Calculated properties

With MACE-MPA-0 (machine-learned potential), we obtain for CoNi3Se4 [P-43m] (-1% biaxial strain in the (110) plane) a strain energy E_s of 0.856 meV atom⁻¹ and an average in-plane stress (σ_xx + σ_yy)/2 (tensile > 0) of -0.751 GPa.
With rev-vdW-DF2, we obtain for AlGaSe₃ [No. 36] (ε_[001] = -1%, uniaxial) a calculated minimum vertical band gap of 0.809 eV.
With HSE, we obtain for monoclinic perovskite bismuth manganite [No. 15] (spin-polarized, FM) a largest on-site spin moment of 4.302 μB. Measurements on BiMnO3 (monoclinic perovskite, C2) find an ordered moment of 3.2 μB (for Mn, 20 K, neutron powder diffraction).
Calculations on PbGeAs₂ [No. 115] with WC yield a calculated band gap of 0.00 eV.
Calculations on MoNi2Si2 [I4/mmm] with HSE (remark: doubtful: it includes the strain energy of another functional's geometry) yield a ΔE_f of -0.42 eV atom⁻¹.
With LDA, we obtain for SnCo₂Fe₅ [No. 139] a net magnetic moment μ of 1.90 μB per atom.
Calculations on silver zinc tin sulfide (Ag₂ZnSnS₄) [No. 121] with PBEsol+U yield a calculated band gap of 0.17 eV.
Calculations on BiEu₂Sb₂ [No. 71] (external pressure of 1 GPa) with r²SCAN yield an electronic DOS in a window of about ±0.2 eV centered on the Fermi energy of 1.314 states/eV per atom, a DOS spin polarization near E_F of 76.88 % and a largest on-site spin moment of 6.468 μB.
Calculations on Cd4HgSe2Te3 [R3m] with GAM yield a mean atomic volume of 35.9 Å³/atom.
Calculations on half-Heusler CoVSb (ferromagnetic alignment) with GGA-PBEsol yield a cell parameter a of 5.746 Å, a mass per unit volume of 8.108 g/cm³ and a mean nearest-neighbor separation of 2.488 Å. Experimentally, CoVSb (F-43m) has a = 5.772 Å (polycrystal, 93.01% dense, X-ray diffraction).
Calculations on La2Cr2CSi2 [I4/mmm] (at 6 GPa) with LDA yield an electronic DOS in a window of about ±0.2 eV centered on the Fermi energy of 0.923 states/eV per atom.
With PBE0, we obtain for NiGeF₄ [No. 15] a net magnetic moment μ of 0.33 μB per atom.
With rev-vdW-DF2, we obtain for GeTeS₄ [No. 10] (with the lattice vectors of SnTeS₄) an electronic DOS in a window of about ±0.2 eV centered on the Fermi energy of 0.103 states/eV per atom, a G_H of 14.97 GPa, a Hill-averaged Young's modulus of 36.61 GPa and a polycrystalline Poisson's ratio ν (Hill average) of 0.223.
Calculations on Co4AgAl5 [P4/mmm] with HSE03 yield an electronic DOS in a window of about ±0.2 eV centered on the Fermi energy of 0.283 states/eV per atom, a DOS spin polarization near E_F of -7.37 % and a largest on-site spin moment of 1.201 μB.
With HSE06+D3(BJ), we obtain for C₄₀H₂₄S₂ [No. 2] (external pressure of 2 GPa) a calculated band gap of 1.03 eV. As measured, C40H24S2 (P-1) has an optical gap of 1.81 eV (film, UV-vis absorption onset).
With r²SCAN, we obtain for Mo₃Co₅ [No. 123] (remark: not the ground state) a B_0 of 219 GPa.
With rVV10, we obtain for C₁₈H₁₆N₂O₄ [No. 2] (biaxial ε_∥ = -3%, (100) plane) a strain energy E_s of 0.908 meV atom⁻¹ and an average in-plane stress (σ_xx + σ_yy)/2 (tensile > 0) of -0.566 GPa.
With HSE, we obtain for Lu₂SSe₂ [No. 71] (ε_[001] = +1%, uniaxial) a calculated band gap of 1.80 eV.
Calculations on 1T-niobium disulfide [No. 164] (external pressure of 1.5 GPa) with rev-vdW-DF2 yield an electronic DOS in a window of about ±0.2 eV centered on the Fermi energy of 0.572 states/eV per atom and an average band velocity magnitude at E_F of 4.631 10⁵ m/s.
With r²SCAN, we obtain for Ga₃Cu₁₂Ge [No. 42] (biaxial ε_∥ = -0.5%, (100) plane) a maximum first-shell bond length around gallium of 2.613 Å and a strain along the (100) plane normal of 0.350 %.
With GGA-PBEsol, we obtain for Zr₃Ba₄Se₁₀ [No. 139] a mean atomic volume of 29.0 Å³/atom.
Calculations on NiUSb [No. 194] with r²SCAN (remark: doubtful) yield a ΔE_f of -0.32 eV atom⁻¹.
Calculations on ordered Mn₈Sn₀.₅Ge₀.₅ [No. 12] with r2SCAN-L yield a calculated band gap of 0.00 eV.
With rVV10, we obtain for ordered GaPSe₁.₅Te₁.₅ [No. 10] a mean atomic volume of 24.9 Å³/atom.
With r²SCAN, we obtain for Al₃BP₃Sb [No. 38] a calculated band gap of 1.02 eV.
Calculations on RhNiMnTa [No. 119] (+1.5% strain along [001], no Poisson relaxation) with GGA-PBEsol yield an electronic DOS in a window of about ±0.4 eV centered on the Fermi energy of 0.846 states/eV per atom, a largest on-site spin moment of 2.427 μB, a strain energy E_s of 3.498 meV atom⁻¹ and a longitudinal stress in uniaxial tension (+) or compression (−) of 5.578 GPa.
With r2SCAN+D3(BJ), we obtain for PtVS₃Se [No. 156] (NM calculation) a mean atomic volume of 19.0 Å³/atom.
Calculations on PtNiSr₂O₆ [No. 164] (with the lattice vectors of Ba₂NiPtO₆) with GGA-PBEsol yield an electron effective mass of 1.39 m_e.
With r²SCAN, we obtain for C₅₂H₃₂N₆ [No. 2] (external pressure of 0.5 GPa) a calculated minimum vertical band gap of 1.631 eV.
With PET-MAD-S 1.6 (machine-learned potential), we obtain for Cd₄Sb₂S [No. 139] (remark: without LO-TO splitting) a highest-frequency Γ mode without LO–TO splitting of 250 cm⁻¹.
With LDA, we obtain for BaPbMnO4 [I4mm] a net magnetic moment μ of 0.00 μB per atom.
With GGA-PBEsol, we obtain for Au3Ni5 [I-4m2] a mean atomic volume of 12.9 Å³/atom.